| Formula | Space group | Case | Method | Remark | Volume [Å3/atom] | observed |
|---|---|---|---|---|---|---|
| magnesium zinc oxide (MgZnO2) | Pmn21, no. 31 | (001) plane strained biaxially by -0.5% | SevenNet-l3i5 (machine-learned potential) | - | 12.8 | - |
| scandium indium oxide (ScInO3) | R-3, no. 148 | (0001) plane strained biaxially by +0.5% | MACE-MPA-0 (machine-learned potential) | - | 13.6 | - |
| TiNbCSi | R3m, no. 160 | - | PET-OMAD-S (machine-learned potential) | - | 13.3 | - |
| half-Heusler LiMgP | F-43m | -0.5% uniaxial strain along [110] | PET-OMat-S (machine-learned potential) | - | 18.0 | - |
| CsCl-type MnZn | - | - | DFT (r2SCAN) | not the ground state; doubtful | 14.5 | volume 14.47 Å³/atom (diffraction) |
| indium gallium nitride (InGa3N4) | P3m1, no. 156 | - | GFN1-xTB (tight binding) | - | 13.9 | - |
| tin ditelluride (SnTe2) | Fd-3m, no. 227 | (001) plane strained biaxially by -1.5% | DFT (LDA) | - | 29.2 | - |
| InBSb2 | P3m1 | - | PET-OMat-S (machine-learned potential) | - | 25.9 | - |